First-principles data

| formula | symmetry | case | method | remark | result | experiment |
|---|---|---|---|---|---|---|
| NbPdZn$_2$ | No. 123 | (110)-oriented surface, 6.1 Å film | DFT (PBEsol) | - | surface energy per unit area 1.9 J m-2 | - |
| Y$_4$TaN$_5$ | No. 79 | - | r2SCAN meta-GGA | - | average DOS within approximately ±0.2 eV of the Fermi level 0.235 states/eV per atom | - |
| Sc$_6$IrSb$_2$ | No. 189 | (10-10)-oriented surface, 6.6 Å film | r2SCAN meta-GGA | - | average DOS within approximately ±0.2 eV of the Fermi level 1.014 states/eV per atom | - |
| CdI2-type SiS2 | P-3m1 | Nb substituting for Si, 1 in 9 | vdW-DF-cx | doubtful: the moment doesn't fit the electron count, so bands are partly filled on this k-mesh | net spin magnetic moment per cell 0.780 μ_B; highest spin moment of any atom 0.430 μ_B | - |
| Ag$_4$Cu | - | (001)-oriented film, about 11 Å thick ({103} on the underlying tetragonal axes), with Au for the outermost Ag | DFT (PBEsol) | - | WF 4.9 eV | - |
| Mg$_2$Ru$_2$Sn | - | (100)-oriented film, about 10 Å thick (on the ordered crystal's own axes), with Cd for the outermost Mg | DFT-LDA | - | calculated electronic band gap 0.0 eV | - |
| BaZrN$_2$ | No. 129 | (100)-oriented surface, 6.2 Å film | HSE06 hybrid DFT | - | calculated electronic band gap 1.8 eV | bulk BaZrN2 (P4/nmm): band gap = 1.97 eV (polycrystal, optical absorption edge) |
| IrCo | - | (010)-oriented film, about 8 Å thick ({0001} on the underlying hexagonal axes), with Pt for the outermost Co | PBEsol+DMFT | - | maximum long-time d-shell magnetic moment in the paramagnetic phase 0.592 μ_B; largest instantaneous d-electron local moment 1.581 μ_B; quasiparticle mass renormalization 1.383 | - |
| Hf4TiZn5 | P4/mmm | (101) surface, 9.5 Å film | HSE06 hybrid DFT | - | surface energy per unit area 2.1 J m-2 | - |
| BaBiS$_2$F | No. 129 | (100)-oriented surface, 10.3 Å film | r2SCAN meta-GGA | - | surface energy per unit area 0.6 J m-2 | - |
| HfZrMoRh | No. 99 | substitutional silver on the rhodium site, 1 in 8 | r2SCAN meta-GGA | - | lattice parameter a 3.305 Å; cell parameter along the c axis 6.588 Å; doped-site bond distance d$_{avg}$, averaged over the 8 nearest neighbours 2.910 Å; volumetric strain based on volume per atom 0.828 % | - |
| BeCuGaSe$_3$ | No. 8 | - | HSE06 hybrid DFT | - | calculated direct gap E$_g$,dir 1.823 eV | - |
| MgSc$_2$Au$_4$In | - | (11-20)-oriented film, about 12 Å thick ({110} on the underlying cubic axes) | HSE06 hybrid DFT | - | WF 4.0 eV | - |
| TiAl3-type Pd$_3$In | No. 139 | substitutional germanium on the indium site, 1 in 8 | r²SCAN+SOC | - | average DOS within approximately ±0.4 eV of the Fermi level 0.452 states/eV per atom | - |
| AgHg2InS4 | Cm | (010) surface, 8.2 Å film | HSE06 hybrid DFT | - | IP 6.2 eV | - |
| In$_6$NP$_4$As | No. 156 | neutral antisite indium on the phosphorus sublattice (site 4 of 4), 36-atom cell, from the pure elements | r²SCAN+D3(BJ)-ATM | - | formation enthalpy 2.7 eV | - |